Calculated properties

SnS (stannous sulfide) (Cmce) | r²SCAN+rVV10 | calculated band gap: 0.7 eV [expt.: SnS (orthorhombic (GeS-type, Pnma)): band gap 1.16 eV (single crystal, 20 K, x-polarised optical absorption)]
YLa (P6̄m2) | PET-MAD-S 1.6 (machine-learned potential) | frequency of the lowest Γ-point optical mode (negative values denote imaginary frequencies): 64.75 1/cm
Sb₂SSeI₂ (Pmn2₁), uniaxial strain ε = +1.2% along [010] | PBE+D3(BJ) | average electron effective mass: 0.32 m_0
WTiO₅ (I4mm) | r²SCAN | volume: 17 Å3/atom
SrRuO3 (I4/mcm) | HSE06+D3(BJ)-ATM | maximum local spin moment: 1.136 μ_B [expt.: SrRuO3 (perovskite, Pnma): ordered moment 1.4 μB (for Ru, neutron diffraction)]
HgCdMg₃SSe₄ (Pm) | GGA-PBE | average electron effective mass: 0.11 m_0
hexagonal tungsten monocarbide (P6̄m2), at the lattice parameters of WN | CHGNet 0.3.0 (machine-learned potential) (remark: without LO-TO splitting) | maximum zone-center phonon frequency (no LO-TO splitting): 399 1/cm
TaTiCN (P3m1) | PET-OMat-S (machine-learned potential) | C44: 65.17 GPa | Poisson's ratio (Hill): 0.295 | longitudinal sound velocity vl (polycrystalline): 6.546 km s⁻¹ | speed of sound (shear waves, polycrystal): 3.530 km s⁻¹ | θD^el: 530.9 K
Ge₂SiN₄ (P2₁/m), uniaxial strain ε = +1% along [100] | HSE06@PBE | calculated minimum direct band gap: 4.256 eV
Al₃TiNi₄ (Im3̄m), at the lattice parameters of Ni₄Al₃Sn | PET-OMat-S (machine-learned potential) | VRH shear modulus G: 52.33 GPa | VRH Young's modulus: 137.7 GPa | C11: 164.2 GPa | C12: 105.2 GPa | C44: 76.79 GPa | Poisson's ratio (Hill): 0.316
Pt₂ZnCdF₁₂ (P1̄), (001) biaxial strain, ε = -1.5% | PBE+rVV10L (remark: doubtful) | average electron effective mass: 2.29 m_0
W₃TaO₈ (Pmmm), (100) biaxial strain, ε = -2.25% | GGA-PBE | lattice parameter along the a axis: 2.804 Å | length of lattice vector b: 6.901 Å | lattice parameter c: 6.918 Å | calculated density: 10.67 g/cm³ | nearest-neighbor distance averaged over all atoms: 1.968 Å | shortest W–neighbor distance in the first coordination shell: 1.956 Å